Crystal, Space group, Case, lab value, Functional, Volume [Å³ per atom]
Au2Pb, Fd-3m, +2.4% biaxial strain in the (110) plane, unstrained Au2Pb (Fd-3m): volume = 20.75 Å³/atom (diffraction), EAM (force field), 21.5